Calculated properties

According to PBE+D4, Hg2PBr in R3m has an atomic volume of 30.1 Å^3/atom.

Experiment gives GeSe (Pnma) a volume of 22.91 Å³/atom (diffraction). According to rev-vdW-DF2, α-GeSe in Pnma has an atomic volume of 23.6 Å^3/atom.

According to DFT-PBE, SnSi3O8 in Immm has an atomic volume of 9.2 Å^3/atom.

At the MACE-MPA-0+D3(BJ) (machine-learned potential) level, Al2TeSe in R3m shows an atomic volume of 27.2 Å^3/atom.

At the DFT-PBE level, Bi2Ni2TiMg in R3m shows an atomic volume of 19.8 Å^3/atom.

According to SevenNet-0 (machine-learned potential), RuTiO4 in Cmmm has an atomic volume of 10.8 Å^3/atom.

According to DFT (LDA), Bi2O2S in I4/mmm has an atomic volume of 17.3 Å^3/atom.

According to PET-OMat-S (machine-learned potential), MgBC in P-6m2 has an atomic volume of 8.8 Å^3/atom.

At the DFT-PBEsol level, monoclinic Cr5Te8 shows an atomic volume of 23.8 Å^3/atom.

At the DFT-PBEsol level, AlBN2 in R3m shows an atomic volume of 8.2 Å^3/atom.

At the DFT (LDA) level, VSc2N3 in P-3m1 shows an atomic volume of 9.8 Å^3/atom.

According to DFT-PBEsol, Mn3MgC in Pm-3m has an atomic volume of 11.4 Å^3/atom.

At the PET-OMAD-S (machine-learned potential) level, Ga3PAsSb in Imm2 shows an atomic volume of 23.6 Å^3/atom.

When ScPO4 (I41/amd) is measured, the volume is 10.43 Å³/atom (diffraction). At the DFT (LDA) level, zircon-type ScPO4 in I41/amd shows an atomic volume of 10.2 Å^3/atom.

According to DFT-PBE, NiCoSi in Pnma has an atomic volume of 10.9 Å^3/atom.

According to DFT (LDA), MoNbSe3Te in P3m1 has an atomic volume of 21.4 Å^3/atom.

At the r²SCAN+D4 level, Ga5NP3As in Imm2 shows an atomic volume of 18.4 Å^3/atom.

According to DFT-r2SCAN, MoTaW12 in P-1 has an atomic volume of 16.0 Å^3/atom.

When Au (P63/mmc) is measured, the volume is 17.77 Å³/atom (diffraction). According to PET-OMat-S (machine-learned potential), hcp Au in P63/mmc has an atomic volume of 18.0 Å^3/atom.

According to PBE+D3(BJ), SnMg2GeO6 in R3 has an atomic volume of 10.8 Å^3/atom.

According to DFT-PBEsol, TiZr2Hf3N6 in C2/m has an atomic volume of 11.2 Å^3/atom.

At the DFT (LDA) level, InGaS3 in R3c shows an atomic volume of 19.5 Å^3/atom.

At the DFT-r2SCAN level, Rh3Hf3Si2Ge in P-6 shows an atomic volume of 15.8 Å^3/atom.

Experiment gives WS2 (P63/mmc) a volume of 17.68 Å³/atom (diffraction). According to PBE+D3(BJ), WS2 in P63/mmc has an atomic volume of 17.4 Å^3/atom.